Simulation summary

Task: estimate the r²SCAN result for Al₂Ga₅Mg₅ (C2/m, No. 12).
Answer: states at the Fermi level 0.32 per eV per atom

Q: What does r²SCAN give for PtTa₂Ti (P4₂/mmc, No. 131)?
A: The states at the Fermi level is 0.43 per eV per atom.

Task: estimate the r²SCAN+rVV10 result for PtC₆N₄H₁₂Cl₂ (P-1, No. 2).
Answer: bulk modulus 13 GPa

Q: What does r²SCAN+rVV10 give for anti-Th3P4-type Bi₃La₄?
A: The states at the Fermi level is 0.68 per eV per atom.

Task: estimate the r²SCAN+rVV10 result for Ba₃OSeS (P2₁/m, No. 11).
Answer: elastic constant (C46) 2.8 GPa

Q: What does r²SCAN+rVV10 give for InTe (P-6m2)?
A: The gap slope with pressure is -7.6 meV/GPa, the calculated gap slope with log volume is 0.16 eV, the calculated least direct gap slope with log volume is 0.16 eV and the hydrostatic bulk modulus is 21.2 GPa.
Experiment gives InTe (I4/mcm) a bulk modulus of 28.7 GPa (high-pressure diffraction).

Q: What does r²SCAN give for MnCN2 (R-3m)?
A: The mean Bader basin volume (Mn) is 10.0 Å³, the mean Bader basin volume (C) is 6.4 Å³ and the mean Bader basin volume (N) is 14.6 Å³.

Q: What does r²SCAN give for CmAsO₃ (P2₁/m, No. 11)?
A: The sizes of spin moments (with spin-orbit coupling, Cm) is 6.37 μB.

Q: What does r²SCAN give for Y2Si (P-62m)?
A: The states at the Fermi level per eV per atom of its element (Y 4d) is 0.42 and the states at the Fermi level per eV per atom of its element (Si 3p) is 0.14.

Task: estimate the r²SCAN+rVV10 result for SrRhSi (P4/nmm).
Answer: electrons per atom (filled shells, Rh 4d) 8.5, band centre from the Fermi level (filled shells, Rh 4d) -3.29 eV, electrons per atom (filled shells, Si 3p) 3.1 and band centre from the Fermi level (filled shells, Si 3p) -3.12 eV

Task: estimate the r²SCAN result for OsYb₂NaO₆ (Pmn2₁, No. 31).
Answer: mean Bader basin volume (Na) 8.8 Å³, mean Bader basin volume (Yb) 13.0 Å³, mean Bader basin volume (Os) 10.6 Å³ and mean Bader basin volume (O) 14.6 Å³

Q: What does r²SCAN give for Sn₄PdSc (I4/mcm, No. 140)?
A: The nearest neighbours (Pd–Sn) is 2.84 Å and the nearest neighbours (Sc–Sn) is 3.06 Å.

Task: estimate the r²SCAN result for TbMo6S8 (R-3).
Answer: elastic constant (C11) 134 GPa, elastic constant (C12) 54.4 GPa, elastic constant (C13) 70.2 GPa, elastic constant (C33) 252 GPa, elastic constant (C44) 57.6 GPa and elastic constant (C14) 17.1 GPa

Task: estimate the r²SCAN result for EuAlF5 (Immm).
Answer: electrons per atom (filled shells, F 2p) 5.6 and band centre from the valence band top (filled shells, F 2p) -8.25 eV

Q: What does r²SCAN give for Ru₂NbTa (P4/mmm, No. 123)?
A: The bulk modulus is 249 GPa.

Task: estimate the r²SCAN result for AlWV₁₄ (Cmmm, No. 65).
Answer: elastic constant (C44) 67.4 GPa, elastic constant (C55) 30.5 GPa and elastic constant (C66) 64.0 GPa